DFT results

We ran r2SCAN+U on FeLi3O4 (P2/c, No. 13) and found that its largest atomic magnetic moment is 2.56 μ_B, its μ_0M_s is 0.00 T and its energy gain of the FM state over the most stable alternative spin configuration is -22 meV per magnetic atom.

We ran DFT-HSE06 on Ba2MnF6 (I4/mmm) and found that its largest atomic magnetic moment is 4.19 μ_B, its μ_0M_s is 0.00 T and its energy gain of the FM state over the most stable alternative spin configuration is -27 meV per magnetic atom.

When As2Fe2Na (I4/mmm, No. 139) is calculated with DFT-PBE, the largest atomic magnetic moment is 1.71 μ_B, the μ_0M_s is 0.00 T, the absolute value of the spin polarization at EF is 0.0 % and the energy gain of the FM state over the most stable alternative spin configuration is -36 meV per magnetic atom.

When CrO6Ta3 (P6_322, No. 182) is calculated with DFT-PBE, the largest atomic magnetic moment is 2.44 μ_B, the μ_0M_s is 0.00 T and the energy gain of the FM state over the most stable alternative spin configuration is -4 meV per magnetic atom.

We ran DFT-r2SCAN on La2LiO6Os (R-3, No. 148) and found that its largest atomic magnetic moment is 1.32 μ_B, its μ_0M_s is 0.00 T and its energy gain of the FM state over the most stable alternative spin configuration is -32 meV per magnetic atom. As measured, La2LiO6Os (P21/c) has an ordered moment of 1.81 μB (for Os, at 3.5 K, by neutron diffraction, on a powder).

We ran r2SCAN+rVV10 on BrFe2SbSe4 (I4/m, No. 87) and found that its largest atomic magnetic moment is 3.23 μ_B, its μ_0M_s is 0.00 T and its energy gain of the FM state over the most stable alternative spin configuration is -456 meV per magnetic atom.

We ran r2SCAN+U on Cr3K2O8Sb (P2_1/c, No. 14) and found that its largest atomic magnetic moment is 2.45 μ_B, its μ_0M_s is 0.00 T and its energy gain of the FM state over the most stable alternative spin configuration is -5 meV per magnetic atom.

When VCu4Al (F-43m) is calculated with DFT-r2SCAN, the largest atomic magnetic moment is 2.39 μ_B, the μ_0M_s is 0.00 T, the absolute value of the spin polarization at EF is 0.0 % and the energy gain of the FM state over the most stable alternative spin configuration is -18 meV per magnetic atom.

We ran DFT-r2SCAN on Ca6NiCd2 (Immm) and found that its largest atomic magnetic moment is 0.07 μ_B, its μ_0M_s is 0.00 T, its absolute value of the spin polarization at EF is 0.0 % and its energy gain of the FM state over the most stable alternative spin configuration is 1 meV per magnetic atom.

When Eu2In2LiZn (P-6m2, No. 187) is calculated with DFT-r2SCAN, the largest atomic magnetic moment is 6.90 μ_B, the μ_0M_s is 0.00 T, the absolute value of the spin polarization at EF is 0.0 % and the energy gain of the FM state over the most stable alternative spin configuration is -10 meV per magnetic atom.

We ran r2SCAN+U on FeInLi2O4 (I-4m2, No. 119) and found that its largest atomic magnetic moment is 3.96 μ_B, its μ_0M_s is 0.00 T and its energy gain of the FM state over the most stable alternative spin configuration is -174 meV per magnetic atom.

We ran r2SCAN+rVV10 on Cl6K2Tc (P-3m1, No. 164) and found that its largest atomic magnetic moment is 2.04 μ_B, its μ_0M_s is 0.00 T and its energy gain of the FM state over the most stable alternative spin configuration is -16 meV per magnetic atom.

When GeLuV (P4/nmm, No. 129) is calculated with DFT-r2SCAN (remark: the magnetic order is undecided), the largest atomic magnetic moment is 0.16 μ_B, the μ_0M_s is 0.13 T, the absolute value of the spin polarization at EF is 40 % and the energy gain of the FM state over the most stable alternative spin configuration is 2 meV per magnetic atom.

When Sr2NiTaO6 (C2/m) is calculated with DFT-r2SCAN, the largest atomic magnetic moment is 1.67 μ_B, the μ_0M_s is 0.00 T and the energy gain of the FM state over the most stable alternative spin configuration is -1 meV per magnetic atom.

When CoPTi (P-62m, No. 189) is calculated with DFT-r2SCAN, the largest atomic magnetic moment is 0.58 μ_B, the μ_0M_s is 0.18 T, the absolute value of the spin polarization at EF is 11 % and the energy gain of the FM state over the most stable alternative spin configuration is 6 meV per magnetic atom.

When GdK2O3 (P2/m, No. 10) is calculated with DFT-r2SCAN, the largest atomic magnetic moment is 6.86 μ_B, the μ_0M_s is 0.00 T and the energy gain of the FM state over the most stable alternative spin configuration is -4 meV per magnetic atom.

When GdRh2S (Cmcm) is calculated with DFT-r2SCAN, the largest atomic magnetic moment is 6.99 μ_B, the μ_0M_s is 0.00 T, the absolute value of the spin polarization at EF is 0.0 % and the energy gain of the FM state over the most stable alternative spin configuration is 0.0 meV per magnetic atom.

We ran DFT-r2SCAN on CaH6Y3 (R-3m, No. 166) and found that its largest atomic magnetic moment is 0.04 μ_B, its μ_0M_s is 0.03 T, its absolute value of the spin polarization at EF is 14 % and its energy gain of the FM state over the most stable alternative spin configuration is 44 meV per magnetic atom.

We ran r2SCAN+U on CsMnNa2O4 (I-42m, No. 121) and found that its largest atomic magnetic moment is 1.57 μ_B, its μ_0M_s is 0.00 T and its energy gain of the FM state over the most stable alternative spin configuration is -1 meV per magnetic atom.

We ran DFT-r2SCAN on Cu4F12K3 (I4mm, No. 107) and found that its largest atomic magnetic moment is 1.07 μ_B, its μ_0M_s is 0.02 T, its absolute value of the spin polarization at EF is 55 % and its energy gain of the FM state over the most stable alternative spin configuration is -12 meV per magnetic atom.

We ran r2SCAN+U on FeNa2O4V (P2/m, No. 10) (remark: the magnetic order is undecided) and found that its largest atomic magnetic moment is 3.98 μ_B, its μ_0M_s is 0.00 T and its energy gain of the FM state over the most stable alternative spin configuration is -56 meV per magnetic atom.

We ran DFT-r2SCAN on H4LiSr2 (I4/mmm, No. 139) and found that its largest atomic magnetic moment is 0.09 μ_B, its μ_0M_s is 0.12 T, its absolute value of the spin polarization at EF is 92 % and its energy gain of the FM state over the most stable alternative spin configuration is 47 meV per magnetic atom.

We ran DFT-r2SCAN on LiNi2O6Ti (R3, No. 146) and found that its largest atomic magnetic moment is 1.81 μ_B and its μ_0M_s is 0.38 T.

When B4CrMo (P6/mmm, No. 191) is calculated with DFT-r2SCAN, the largest atomic magnetic moment is 2.26 μ_B, the μ_0M_s is 0.00 T, the absolute value of the spin polarization at EF is 0.0 % and the energy gain of the FM state over the most stable alternative spin configuration is -34 meV per magnetic atom.